Calculated properties

Crystal	Symmetry	System	Theory	Remark	Result	lab value
RuSr2LiO6	#225	-	r2SCAN	-	unit-cell edge length a 7.793 Å	-
AlGa5N6	#25	neutral missing N atom (site 4 of 4), 48 atoms per supercell	r2SCAN	-	total spin magnetic moment of the cell 0.981 μ_B; highest spin moment of any atom 0.043 μ_B	-
MnBa3N3	#176	-	r2SCAN	-	cell volume per atom 22.5 Å³ per atom	-
WLi2O4	#148	-	r2SCAN	-	unit-cell edge length a 14.34 Å; c 9.555 Å; density ρ 4.600 g/cm3; avg. NN distance rNN 1.824 Å; average bond length from Li to its 4 closest atoms 1.955 Å	a = 14.376, c = 9.616 Å (powder X-ray diffraction)
Pd2Ca5Ge	#69	neutral missing Ca atom (site 1 of 3), 32-atom supercell, referenced to the pure elements	r2SCAN+SOC	doubtful: it includes the strain energy of another functional's geometry	defect formation enthalpy ΔHf 1.06 eV	-
beta-Ga2O3	-	Be dopant on a Ga site (4-fold site), 1 out of 16	r2SCAN+D3(BJ)-ATM	-	total spin magnetic moment of the cell 1 μ_B; highest spin moment of any atom 0.674 μ_B	-
SnSi4C3Ge2	P3m1	neutral Si-on-C antisite (next to 3 Si and 1 Sn), 30-atom cell	SCAN	-	electronic density of states near the Fermi level (within about 0.4 eV) 0.138 states/eV per atom	-
Al3Ni3PtCo	#99	-	r2SCAN	-	unit-cell edge length a 2.832 Å; c 11.83 Å; density ρ 8.942 g/cm3; avg. NN distance rNN 2.450 Å; minimum distance between any two atoms 2.405 Å	-
Al3CuIr2Hf3	#189	-	r2SCAN	-	formation energy from the elements -0.84 eV per atom	-
Ru2MnAs	#123	neutral As-on-Mn antisite, 32-atom supercell, referenced to the pure elements	PET-OMat-S (machine-learned potential)	-	defect formation enthalpy ΔHf 0.35 eV	-
CaO (10-11)	#194	film thickness 8.3 Å	PBEsol	-	ionization potential (IP) 5.24 eV	-
Nb2Al3Pt3	Pmmn	-	r2SCAN	-	Debye temperature (elastic) 355.0 K	-
Ge6SiC (11-20)	#160	film thickness 3.8 Å	r2SCAN	-	E_surf 0.67 J m-2	-
NbV2Ga2	P4/mbm	neutral V-on-Nb antisite, 30-atom cell, from the pure elements	r2SCAN	-	defect formation enthalpy ΔHf 0.44 eV	-
Hg2Cd2MgSe5	#119	-	WC	-	cell volume per atom 28.8 Å³ per atom	-
ZnZr2Y	#99	-	HSEsol	-	electronic density of states near the Fermi level (within about 0.4 eV) 0.797 states/eV per atom	-
CoCr3	#223	-	SevenNet-0 (machine-learned potential)	-	cell volume per atom 11.4 Å³ per atom	-
CaWO4	P2/c	(010) surface, 11.5 Å film	PBEsol	-	CBM depth below vacuum 3.65 eV	-
PdNbTi2	#123	-	PBEsol	-	K0 158 GPa	-
InAgP2Se6	#163	freestanding sheet, number of layers: 2	mBEEF	-	harmonic average of the effective mass of holes over crystal directions 0.688 m_e	-
LaAs5	#11	neutral missing La atom, supercell size: 36 atoms, chemical potential limit: As-rich	SevenNet-0 (machine-learned potential)	doubtful: it relaxed to a cell whose proportions differ from the given one's by over 8%	defect formation enthalpy ΔHf 0.90 eV	-
D019 MoCo3	P63/mmc	Nb substituting for Co, 1 in 18	r2SCAN+rVV10	doubtful: it includes the strain energy of another functional's geometry	energy of substitution 0.88 eV	-
Zn2CuPt9	#123	-	r2SCAN	-	electronic density of states near the Fermi level (within about 0.4 eV) 0.736 states/eV per atom	-
Mn3RhTe8	#166	freestanding sheet, number of layers: 2	r2SCAN+rVV10	-	cleaving energy 0.41 J m-2	-